First-principles data

Compound & Symmetry & System & Theory & Remark & Magnetic moment [μB/atom] & experiment \\
\hline
Sn₂Ni₃Mn₃ & Pm, #6 & -1.2% uniaxial deformation along [100] & DFT-PBE & - & 0.55 & unstrained Ni1.5Mn1.5Sn (alloy, Fm-3m): saturation moment per atom 1 μB (3 K, SQUID M(H) extrapolated from 7 T to zero field) \\
VTi₂WO₈ & C222, #21 & +2.4% uniaxial deformation along [010] & DFT-PBE & - & 0.22 & - \\
Ge2CrWTe6 & - & sheet & DFT-PBE & - & 0.51 & - \\
Ga₆CrLaSc & F-43m, #216 & - & DFT-PBE & - & 0.19 & - \\
V₄BaRb₂O₁₂ & P4/mmm, #123 & - & DFT-r2SCAN & - & 0.00 & - \\
CuPtCo & P3m1, #156 & - & LAK & - & 0.76 & - \\
CdI2-type FeBr2 & P-3m1 & on the lattice of CoBr2 & DFT (LDA) & - & 1.33 & unstrained FeBr2 (P-3m1): saturation moment per atom 1.416 μB (in a saturating field, 4.2 K, magnetization above the metamagnetic transition at 3.15 T) \\
Mn₅CdSe₆ & C2/m, #12 & - & LAK & not the ground state & 2.08 & - \\
monoclinic Cr₃Te₄ & - & (010)-plane biaxial strain: -2% & DFT-PBE & - & 1.42 & unstrained Cr3Te4 (C2/m): saturation moment per atom 0.857 μB (approximate, printed per Cr atom) \\
VSrEuO₄ & I4mm, #107 & -2% uniaxial deformation along [100] & DFT-PBEsol & - & 1.11 & - \\
NiPt & P2 & -1.6% uniaxial strain along [001] & DFT-PBE & - & 0.49 & unstrained Ni0.5Pt0.5 (alloy, Fm-3m): saturation moment per atom 0.22 μB (average moment per atom) \\
WCoSr₂S₆ & Fm-3m, #225 & external pressure of 8 GPa & DFT (LDA) & - & 0.06 & - \\
wolframite nickel tungstate & - & magnetic ordering: ferromagnetic & DFT-r2SCAN & - & 0.33 & - \\
ScBi2FeO6 & R3 & -1.5% uniaxial strain along [0001] & DFT-PBE & not the ground state & 0.50 & - \\
MnNaF₄ & P2₁/c, #14 & - & DFT-HSE06 & - & 0.67 & - \\
Co₂SrP₂ & I4/mmm, #139 & uniaxially strained by +1.6% along [001], zero transverse strain & DFT-PBE & - & 0.14 & - \\
Cr₂F₅ (chromium(II,III) fluoride) & C2/c, #15 & - & DFT-PBE & - & 1.00 & - \\
Fe₃LaBa₂O₉ & P-3m1, #164 & -2% uniaxial deformation along [11-20] & DFT (LDA) & - & 0.62 & - \\
Ni₂La₃SrO₈ & Amm2, #38 & - & PBE+U & - & 0.21 & - \\
rutile VO2 & P42/mnm & +2% uniaxial strain along [001], other dimensions held & r2SCAN+rVV10 & - & 0.33 & - \\
CoCdO₂ & R3m, #160 & - & DFT (LDA) & not the ground state & 0.73 & - \\
cubic GaMn₃ & Fm-3m, #225 & +1.5% uniaxial deformation along [110] & DFT-r2SCAN & - & 0.00 & GaMn3 (cubic D0_3, Fm-3m): saturation moment per atom 0.133 μB (film, 300 K, on V-buffered MgO, possible atomic disorder) \\
CoTe & P63/mmc & on the lattice of CrTe & DFT (LDA) & - & 0.66 & - \\
CdMnTe2 & Pmn21 & - & DFT-r2SCAN & not the ground state & 1.25 & - \\